Computed values

crystal & symmetry & theory & remark & result & observed \\
\hline
Zr2MnK2Se6 & C2/m & r2SCAN+rVV10 & - & electron mass (at 3° from a) 0.71 m_e; electron mass (along b) 0.88 m_e; electron mass (at 3° from the normal to the ab plane) 2.8 m_e & - \\
BaAuCrTe3 & P21/m & r2SCAN+rVV10 & - & magnetic moment 0.00 μB per atom & - \\
Co2Ni & P-3m1 & r2SCAN & metallic, and in good metals electrons carry most of the heat & electronic thermal conductivity by Wiedemann Franz at 300 K (PBEsol) 370 W/(m K); bulk over shear modulus 2.11; longitudinal sound speed 6.31 km/s; transverse sound speed 3.40 km/s; mean sound speed 3.80 km/s; Debye temperature 515 K; minimum lattice thermal conductivity 1.5 W/(m K) & - \\
Pb3Zr5 & P6_3/mcm & r2SCAN & - & volume 23.6 Å³ per atom & volume 23.04 Å³/atom (diffraction) \\